Computed values

According to HSE06 hybrid DFT, Ga4Pb [I4/m] (with the lattice vectors of Al4Pb) has an electronic DOS in a window of about ±0.2 eV centered on the Fermi energy of 0.345 states/eV per atom.
According to DFT (PBEsol), MoAl [Pmma] has an electronic DOS in a window of about ±0.2 eV centered on the Fermi energy of 0.556 states/eV per atom and an average v_F of 5.251 10⁵ m/s.
At the r2SCAN meta-GGA level, Hf2Cr3Mn [R-3m] (+3.6% uniaxial strain along [11-20], other dimensions held) shows an electronic DOS in a window of about ±0.2 eV centered on the Fermi energy of 0.595 states/eV per atom, an elastic strain energy of 17.30 meV per atom and a σ (uniaxial, tension positive) of 10.37 GPa.
At the SCAN level, W3MoRu2 [P4/mmm] shows an electronic DOS in a window of about ±0.2 eV centered on the Fermi energy of 1.026 states/eV per atom.
At the DFT-LDA level, YAlGe [P-62m] shows an electronic DOS in a window of about ±0.2 eV centered on the Fermi energy of 0.365 states/eV per atom.
At the DFT (PBEsol) level, Ga3NPSb [P3m1] (remark: doubtful) shows an electronic DOS in a window of about ±0.2 eV centered on the Fermi energy of 0.209 states/eV per atom.
According to HISS, Pd3Zn [Pm-3m] (remark: doubtful) has an electronic DOS in a window of about ±0.2 eV centered on the Fermi energy of 0.633 states/eV per atom and an average v_F of 4.498 10⁵ m/s.
According to WC, SrMgZnGa2 [I-4m2] (P = 3 GPa) has an electronic DOS in a window of about ±0.2 eV centered on the Fermi energy of 0.415 states/eV per atom.
At the MS0 level, SrMn2P2 [P-3m1] (remark: doubtful: the cells may be in different spin or electronic states, so their differences needn't come from the stated change) shows an electronic DOS in a window of about ±0.2 eV centered on the Fermi energy of 0.603 states/eV per atom and a spin polarisation near the Fermi level of -9.97 %.
At the r2SCAN+D3(BJ)-ATM+SOC level, VSn2S3Se3 [R3] (+1.2% biaxial strain in the (0001) plane) shows an electronic DOS in a window of about ±0.2 eV centered on the Fermi energy of 0.283 states/eV per atom, an elastic strain energy of 2.887 meV per atom and an average in-plane stress (σ_xx + σ_yy)/2 (tensile > 0) of 1.651 GPa.
According to N12, Ga4Sb3As [P3m1] has an electronic DOS in a window of about ±0.2 eV centered on the Fermi energy of 0.035 states/eV per atom.
According to WC, Zn3AgCu2 [P4/mmm] has an electronic DOS in a window of about ±0.2 eV centered on the Fermi energy of 0.251 states/eV per atom.
According to r2SCAN+SOC, platinum digermanide (PtGe2) [Pnnm] (+2.4% strain applied along the [001] axis) has an electronic DOS in a window of about ±0.2 eV centered on the Fermi energy of 0.400 states/eV per atom.
According to vdW-DF3-opt2, NbV2C [Cmcm] has an electronic DOS in a window of about ±0.2 eV centered on the Fermi energy of 0.521 states/eV per atom.
According to r2SCAN+rVV10, Fe5Si [Cmmm] has an electronic DOS in a window of about ±0.2 eV centered on the Fermi energy of 0.547 states/eV per atom, a spin polarisation near the Fermi level of -35.24 % and a maximum spin magnetic moment on a single atom of 2.767 μB.
At the vdW-DF3-opt2 level, CaTiPt2Sn [I-4m2] shows an electronic DOS in a window of about ±0.2 eV centered on the Fermi energy of 0.750 states/eV per atom.
At the r2SCAN meta-GGA level, YTiAu2Ge2 [P3m1] shows an electronic DOS in a window of about ±0.2 eV centered on the Fermi energy of 0.346 states/eV per atom, a spin polarisation near the Fermi level of 75.83 % and a maximum spin magnetic moment on a single atom of 1.009 μB.
According to r2SCAN-L, Hf6O [P-31m] (with the lattice vectors of Ti6O) has an electronic DOS in a window of about ±0.2 eV centered on the Fermi energy of 0.387 states/eV per atom.
According to DFT (PBEsol), TaCuGa2 [P4/mmm] has an electronic DOS in a window of about ±0.2 eV centered on the Fermi energy of 0.222 states/eV per atom, an average v_F of 7.790 10⁵ m/s, a Voigt–Reuss–Hill shear modulus of 81.84 GPa, a modulus of elasticity (Hill average) of 209.9 GPa, a C11 of 247.6 GPa and a C12 of 116.2 GPa.
According to r2SCAN meta-GGA, KRuSe2 [R3m] has an electronic DOS in a window of about ±0.2 eV centered on the Fermi energy of 0.985 states/eV per atom and an average v_F of 1.855 10⁵ m/s.
According to DFT (PBEsol), Zr2PtPdGa2 [P-6m2] has an electronic DOS in a window of about ±0.2 eV centered on the Fermi energy of 0.542 states/eV per atom, a polarization-averaged intraband plasma energy of 5.487 eV, an intraband plasma energy for polarisation parallel to the basal plane of 3.627 eV, a c-axis Drude plasma frequency of 8.001 eV, a ρ_0λ averaged over transport directions of 9.941 10⁻¹⁶ Ω m² and a product of resistivity and electron mean free path in the ab plane of 21.68 10⁻¹⁶ Ω m².
According to LAK, WZnAl2 [I-4m2] has an electronic DOS in a window of about ±0.2 eV centered on the Fermi energy of 0.124 states/eV per atom.
At the DFT-LDA level, Ti2Nb4C3 [P-3m1] shows an electronic DOS in a window of about ±0.2 eV centered on the Fermi energy of 0.841 states/eV per atom.
According to DFT-LDA, NiCuIn [Imma] has an electronic DOS in a window of about ±0.2 eV centered on the Fermi energy of 0.411 states/eV per atom.
According to AM05, Ta2WCo [Fm-3m] has an electronic DOS in a window of about ±0.2 eV centered on the Fermi energy of 0.774 states/eV per atom, an average v_F of 3.434 10⁵ m/s, a spin polarisation near the Fermi level of 25.30 % and a maximum spin magnetic moment on a single atom of 0.864 μB.
According to HISS, hexagonal Mn3Ge [P63/mmc] has an electronic DOS in a window of about ±0.2 eV centered on the Fermi energy of 0.430 states/eV per atom, a spin polarisation near the Fermi level of -57.57 % and a maximum spin magnetic moment on a single atom of 4.433 μB. In experiments on it, the ordered moment is 2.2 μB (hexagonal, breathing kagome, for Mn, 10 K, polarized neutron diffraction).
At the DFT (PBEsol) level, Zr2GaN [R3m] shows an electronic DOS in a window of about ±0.2 eV centered on the Fermi energy of 0.395 states/eV per atom, an average v_F of 4.384 10⁵ m/s, a Voigt–Reuss–Hill shear modulus of 95.58 GPa, a modulus of elasticity (Hill average) of 237.6 GPa, a C11 of 282.9 GPa and a C12 of 84.20 GPa.
At the DFT (PBEsol) level, PdNiIn [P4/nmm] shows an electronic DOS in a window of about ±0.2 eV centered on the Fermi energy of 0.593 states/eV per atom.
At the DFT-LDA level, CdI2-type vanadium ditelluride (under biaxial strain of -4.5% in the (0001) plane, other dimensions fixed) shows an electronic DOS in a window of about ±0.2 eV centered on the Fermi energy of 0.883 states/eV per atom, an average v_F of 2.953 10⁵ m/s and a maximum spin magnetic moment on a single atom of 0.000 μB.
At the rSCAN level, Ni2AuZn3 [P4/mmm] (on the lattice of Ni2AuCu3) (remark: doubtful) shows an electronic DOS in a window of about ±0.2 eV centered on the Fermi energy of 0.400 states/eV per atom.
According to optB88-vdW, TaTiGe2 [P2/m] has an electronic DOS in a window of about ±0.2 eV centered on the Fermi energy of 0.530 states/eV per atom and an average v_F of 4.632 10⁵ m/s.
At the BEEF-vdW level, Y3Si2 [P4/mbm] shows an electronic DOS in a window of about ±0.2 eV centered on the Fermi energy of 0.843 states/eV per atom.